Computed values

- monoclinic Pd2TeSeI4 (space group Pm): rev-vdW-DF2 volume 30 Å³ per atom
- ScAlN2 (space group R3m), S substituting for N (next to 4 Sc), 1 in 16: r2SCAN+D3(BJ)-ATM substitution energy 1.6 eV
- Nb4Rh (space group R-3m): rev-vdW-DF2 density of states within about 0.2 eV of the Fermi level 0.865 states/eV per atom
- ZnRhRuTi (space group F$\bar{4}$3m), (110) surface plane, film thickness 10.6 Å: PBEsol surface energy 2.2 J/m²
- Sn$_{2}$Ni$_{9}$Sb (space group I4/mmm), neutral missing tin atom, periodic cell with 48 atoms: mBEEF density of states within about 0.4 eV of the Fermi level 1.023 states/eV per atom
- SnZr$_{3}$N (space group Cmcm), (100) surface plane, film thickness 3.4 Å: LDA theoretical band gap 0.0 eV
- Nb4Mo3Rh (space group Pmmm), Hf substituting for Nb (next to 4 Mo and 4 Rh), 1 in 16: rev-vdW-DF2 (remark: doubtful: it includes the strain energy of another functional's geometry) substitution energy -0.6 eV
- Ir4Pt2Al3Co3 (space group I4/mmm): r2SCAN (remark: doubtful: it relaxed to a cell whose proportions differ from the given one's by over 8%) energy of mixing from Ir2PtAl3 and Ir2PtCo3 in the P4/mmm structure 17.08 meV/atom, Poisson's ratio (Hill average) 0.364, longitudinal speed of sound in a polycrystal 4.740 km/s, transverse speed of sound in a polycrystal 2.189 km/s, elastic Debye temperature 308.4 K
- barium trisulfide (space group Aea2): r2SCAN+SOC volume 29 Å³ per atom [experiment: BaS3 (P21212): volume 24.16 Å³/atom (diffraction)]
- Nb$_{4}$TiC$_{4}$ (space group I4/m), (001) surface plane, film thickness 6.7 Å: vdW-DF3-opt1 work function 3.9 eV
- Mo$_{3}$WSSe$_{7}$ (space group Pm), neutral missing molybdenum atom (site 2 of 3), periodic cell with 24 atoms: GFN1-xTB (tight binding) (remark: doubtful: it relaxed to a cell whose proportions differ from the given one's by over 8%) theoretical gap between filled and empty levels 0.174 eV
- CdZn$_{3}$Mg$_{4}$S$_{8}$ (space group P1): HSE06 hole mass (harmonic mean over directions) 0.576 m_e, energy of mixing from MgCdS2 and MgZnS2 in the Cm structure 2.795 meV/atom